Computed values

[r²SCAN+rVV10] CsCl-type CoGa, (110)-oriented surface, film thickness 12.2 Å: N(E) within ~0.2 eV of E_F = 0.552 states/eV per atom
[HSEsol] Zr2Sn2S7Se (space group P3m1): calculated largest energy gap near the Fermi level = 1.032 eV, calculated ε(lowest unoccupied) − ε(highest occupied) = 1.032 eV
[MACE-MPA-0+D3(BJ) (machine-learned potential)] In2TeSe (space group R3m): atomic volume = 33 Å³ per atom
[SevenNet-0+D3(BJ) (machine-learned potential)] rock-salt CsH (space group Fm-3m): atomic volume = 31 Å³ per atom; vs experiment: volume = 32.40 Å³/atom (diffraction)